Formula & Symmetry & Case & experiment & Method & Remark & Result \\
\hline
ordered Ge0.75Sn0.25 & C2/m, monoclinic & +3% shear strain between [001] and [010] & - & GGA-PBEsol & - & mean nearest-neighbour distance 2.506 Å; smallest first-neighbour distance of germanium 2.441 Å; longest Ge bond length in the first coordination shell 2.623 Å \\
ScBN2 & P-6m2, hexagonal & on the lattice of AlBN2 & - & rev-vdW-DF2 & - & electronic density of states near the Fermi level (within about 0.2 eV) 0.289 states/eV per atom; ⟨vF⟩ 2.922 10⁵ m/s \\
Al3Y3In2N8 & Cm, monoclinic & - & - & GGA-PBE & - & mean bond length between the Y site and its 4 nearest neighbours 2.215 Å \\
AlIn2Sb3 & Cm, monoclinic & - & - & rev-vdW-DF2 & - & relative energy vs. the Cm ordering with 44% heteroatomic pairs -6.048 meV atom⁻¹ \\
GeSi7 & R3m & +0.8% biaxial strain in the (0001) plane & - & PET-OMat-S (machine-learned potential) & - & volume per atom 21.0 Å³/atom \\
LaH2F & P6/mmm, hexagonal & -1% uniaxial strain along [11-20] & - & HSE06@PBE & - & calculated band gap 3.20 eV \\
Bi2FeAlO6 & Pmm2 & +2% biaxial strain in the (001) plane & - & HSE & not the ground state & total magnetic moment per atom 0.50 μ_B/atom \\
alpha-tungsten trioxide & P4/ncc, tetragonal & - & volume 13.74 Å³/atom (diffraction) & DFT-LDA & - & volume per atom 13.1 Å³/atom \\
Mg6S4TeSe & R3, rhombohedral & - & - & GGA-PBEsol & - & volume per atom 24.6 Å³/atom \\
NiCu2Al & F-43m & - & - & EAM (force field) & - & Hill shear modulus 28.17 GPa; Hill-averaged Young's modulus 77.86 GPa; c11 115.9 GPa; c12 106.7 GPa; c44 73.27 GPa; Hill-averaged Poisson ratio 0.382 \\
silica (SiO2) & P6_222, hexagonal & -2% uniaxial strain along [11-20] & unstrained SiO2 (P6222): volume 13.23 Å³/atom (diffraction) & Vashishta (force field) & - & volume per atom 13.2 Å³/atom \\
Al2LuLaO6 & P-3m1, trigonal & - & - & MACE-MPA-0 (machine-learned potential) & - & volume per atom 12.5 Å³/atom \\
Pb7S4Se3 & R-3m & - & - & GGA-PBE & doubtful & orientationally averaged effective hole mass (harmonic average) 0.141 m_e \\
KCuO & F-43m & - & KCuO (I-4m2): volume 19.82 Å³/atom (diffraction) & MACE-MPA-0 (machine-learned potential) & - & volume per atom 17.3 Å³/atom \\
ordered Si0.5Ge0.5 & P-6m2, hexagonal & -1.5% biaxial strain in the (10-10) plane & - & MS2 & - & volume per atom 20.9 Å³/atom \\
ordered WS1.5Se0.5 & Cm, monoclinic & +2% biaxial strain in the (100) plane & - & GFN1-xTB (tight binding) & - & calculated band gap 1.36 eV \\